Calculated properties

* monoclinic ZrO2 (P21/c): PBE0 computed lowest direct bandgap 6.10 eV [measured: smallest direct gap 5.3 eV (monoclinic, electron energy loss spectroscopy)]
* filled skutterudite CeFe4P12 (Im-3): vdW-DF3-opt2 B_0 164 GPa [measured: bulk modulus 162 GPa (filled skutterudite, high-pressure X-ray diffraction)]
* orthorhombic Pb4V2O4(Se2O5)(SeO3)4 (Fdd2): HSEsol formation energy per atom -1.29 eV atom⁻¹
* gray As (R-3m): RPBE (remark: it relaxed far from the starting structure) cell parameter a 3.647 angstrom, lattice constant c 21.564 angstrom [measured: a = 3.76, c = 10.555 Å (powder, 298 K)]
* dysprosium gallium garnet (Dy3Ga5O12): PBE optical dielectric constant 4.19
* monoclinic RbInS2 (C2/c): r2SCAN volume 30.2 Å³/atom [measured: volume 29.33 Å³/atom (diffraction)]
* cubic ZnS2 (Pa-3): LAK cell parameter a 6.031 angstrom [measured: a = 5.954 Å]
* monoclinic NiPS3 (C2/m): r²SCAN+D4 computed band gap 1.55 eV [measured: band gap 1.8 eV (monoclinic layered, single crystal, spectroscopic ellipsometry)]